First-principles data

crystal; space group; case; method; remark; cell volume per atom [Å3/atom]; observed
Co3WMo2V3Ti3; Imm2, No. 44; -; r²SCAN+rVV10; -; 13.4; -
ordered Ga0.4Al0.6As; C2, No. 5; -; PBEsol; -; 22.8; -
ordered Sn0.1Si0.9; I-4, No. 82; -; r²SCAN; -; 21.3; -
SiSn; P63mc; -1% biaxial strain in the (0001) plane; r²SCAN; -; 26.8; -
β-PbO2; P42/mnm; -; LDA; -; 14.1; volume = 13.88 Å³/atom (diffraction)
Ga3In2NAs4; R3m, No. 160; -; r²SCAN+rVV10; -; 22.0; -
AlAgS2; P3m1, No. 156; -1.5% biaxial strain in the (0001) plane; r²SCAN; -; 17.9; unstrained AlAgS2 (P3m1): volume = 18.14 Å³/atom (diffraction)
BiSBr; P2_1/m, No. 11; -; LDA; -; 28.3; BiSBr (Pnma): volume = 26.00 Å³/atom (diffraction)
ordered MgS0.25Te0.75; P3m1, No. 156; -; Hartree-Fock; -; 32.4; -
GaNiTi; P-62m, No. 189; +0.5% biaxial strain in the (10-10) plane; PBEsol; -; 13.5; unstrained GaNiTi (P-62m): volume = 14.08 Å³/atom (diffraction)
ZnCu2SiS2Te2; C2, No. 5; -; B3LYP; -; 23.4; -
NbW4; P-1, No. 2; -; r²SCAN+SOC; -; 16.3; -
GaIn3NAs3; Amm2, No. 38; -; PET-OMat-S (machine-learned potential); -; 24.6; -
ordered Mg0.5Cd0.5Se0.5Te0.25S0.25; P1, No. 1; -; HSE06; -; 28.2; -
ordered Cs0.75Rb0.25CaAs0.5Sb0.5; I4mm, No. 107; -; LDA; -; 36.8; -
CsBrCl2; P6_3/mmc, No. 194; -; r²SCAN; -; 51.3; -
SnMnNa2S4; I-4, No. 82; +3% biaxial strain in the (001) plane; PBEsol; doubtful: it relaxed to a cell whose proportions differ from the given one's by over 8%; 24.3; -
Sc2CS; P6_3/mmc, No. 194; -; r²SCAN; -; 15.3; -
BaCuAs2; Cmcm; -; HSE06; -; 22.9; -
SnTe; R3m, No. 160; -; PBEsol; -; 31.0; SnTe (Fm-3m): volume = 31.55 Å³/atom (diffraction)
ordered SnS0.5Se1.5; Pmn2_1, No. 31; -; PET-OMAD-S+D3(BJ) (machine-learned potential); -; 23.2; -
ScYLi2Se2S2; P2/m, No. 10; -; PBEsol; -; 19.8; -
Al4Pt4VTa3; P-43m, No. 215; -; PET-OMat-S (machine-learned potential); -; 18.2; -
Ga3In3PAs5; Pmm2, No. 25; -; r²SCAN+SOC; -; 25.1; -